Computed values

With r²SCAN+rVV10, we obtain for K2TlGdI6 (R3) (remark: without LO-TO splitting) a top zone-centre optical mode of 132 cm⁻¹.

Calculations on monoclinic CuGaTeSe (#9) with r²SCANh (remark: without LO-TO splitting) yield a top zone-centre optical mode of 238 cm⁻¹.

Calculations on brucite-type Cd(OH)2 with r²SCAN+D4 (remark: without LO-TO splitting) yield a top zone-centre optical mode of 3773 cm⁻¹. As measured, it has a highest zone-centre phonon of 3607 cm⁻¹ (powder, infrared absorption).

Calculations on monoclinic CuNiO2 (#12) with r²SCAN+U (remark: without LO-TO splitting) yield a top zone-centre optical mode of 572 cm⁻¹.

Calculations on rhombohedral Li2Ga7 (#160) with r²SCAN (remark: without LO-TO splitting) yield a top zone-centre optical mode of 320 cm⁻¹.

With r²SCAN+rVV10, we obtain for orthorhombic RbCu2TaSe4 (#40) (remark: without LO-TO splitting) a top zone-centre optical mode of 292 cm⁻¹.

Calculations on chalcopyrite ZnSiAs2 (I-42d) with r²SCAN (remark: without LO-TO splitting) yield a top zone-centre optical mode of 396 cm⁻¹.

Calculations on Zr3SiO8 (I-42m) with LDA (remark: without LO-TO splitting) yield a top zone-centre optical mode of 842 cm⁻¹.

Calculations on kambaldaite (NaNi4(CO3)3(OH)3·3H2O) with r²SCAN+U (remark: without LO-TO splitting) yield a top zone-centre optical mode of 3732 cm⁻¹.

With HSE, we obtain for tetragonal ZnSb2O4 (#135) (remark: without LO-TO splitting) a top zone-centre optical mode of 756 cm⁻¹. Experiment gives it a highest zone-centre phonon of 676 cm⁻¹ (micro-Raman).

With r²SCAN, we obtain for orthorhombic CsCuO (#63) (remark: without LO-TO splitting) a top zone-centre optical mode of 622 cm⁻¹.

With r²SCAN+U, we obtain for triclinic Na2LiMn(CO3)(PO4) (#1) (remark: without LO-TO splitting) a top zone-centre optical mode of 1508 cm⁻¹.